DFT results

## Ge2VSbS5 (space group P3m1)
HSEsol results
largest on-site spin moment: 1.839 Bohr magnetons

## CuCd3 (space group Pm-3m)
r²SCAN results
elastic constant C44: 16.82 GPa
Poisson's ratio (Voigt–Reuss–Hill average): 0.403
longitudinal sound velocity v_l (polycrystalline): 3.261 km s⁻¹
polycrystalline transverse sound velocity: 1.317 km s⁻¹
Debye temperature from elastic constants: 168.4 K

## MgCo2 (space group P6_3/mmc), NSP calculation
WC results
DOS within ~0.4 eV of E_F: 1.329 states/eV per atom

## MgZnSi2O6 (space group C2/c), under +0.75% shear between [100] and [010]
GGA-PBE results
effective mass of electrons: 0.47 m_0

## ZrPI, two-dimensional crystal
PET-MAD-S 1.6 (machine-learned potential) results
lowest optical phonon frequency at Γ (imaginary shown as negative): 82.43 cm-1

## 2H-silicon carbide (space group P6_3mc), (0001) plane strained biaxially by +1.5%
r²SCAN results
remark: without LO-TO splitting
highest Γ-point phonon frequency: 832 cm-1
expt.: unstrained SiC (3C (zinc blende), F-43m): highest zone-centre phonon = 797.5 cm⁻¹ (292 K, FTIR reflectance)

## CsKAgInCl6 (space group P4_2/mmc)
GGA-PBE results
remark: doubtful: it includes the strain energy of another functional's geometry
formation enthalpy: -1.4 eV atom⁻¹

## cubic gallium(III) arsenide, (110) plane strained biaxially by +2%
PBE+D3 results
remark: without LO-TO splitting
highest Γ-point phonon frequency: 253 cm-1
expt.: unstrained GaAs (F-43m): highest zone-centre phonon = 269 cm⁻¹ (far-infrared ellipsometry)